## O2 Pb1 Sn1 (space group Cm)
rev-vdW-DF2 results
density: 7.995 g/cm³
mean distance to the nearest neighbour: 2.201 Å
lattice constant a: 5.081 Å
lattice constant b: 4.808 Å
lattice constant c: 12.18 Å
β of the conventional cell: 92.33 °

## Au
vdW-DF-cx results
bulk modulus: 189 GPa
experiment: bulk modulus = 167 GPa (fcc, commercial purity)

## Cr8 K5 O16 (space group P-1)
DFT-r2SCAN results
net magnetic moment: 0.7 μB per atom

## cubic CsPbBr3, (111) biaxial strain, ε = +1%
SCAN results
volume: 42 Å³ per atom
experiment: unstrained CsPbBr3 (Pm-3m): volume = 40.45 Å³/atom (diffraction)

## Ge2 Si5 Sn1 (space group P3m1), (0001) biaxial strain, ε = -0.8%
DFT-r2SCAN results
volume: 22 Å³ per atom

## F6 Fe1 K3 (space group Fm-3m)
DFT-PBEsol results
remark: doubtful
mean electron effective mass: 9.09 electron masses

## Al1 C1 Ga1 O1 (space group P3m1), +2.4% axial strain in the [0001] direction
MACE-MPA-0 (machine-learned potential) results
remark: doubtful: it relaxed to a cell whose proportions differ from the given one's by over 8%
energy relative to the unstrained cell: 1.020 meV/atom
uniaxial stress, positive in tension: 0.893 GPa

## AgAlMo2O8 (space group P2/c)
PET-MAD-S 1.6 (machine-learned potential) results
remark: without LO-TO splitting
highest zone-center phonon frequency: 907 cm⁻¹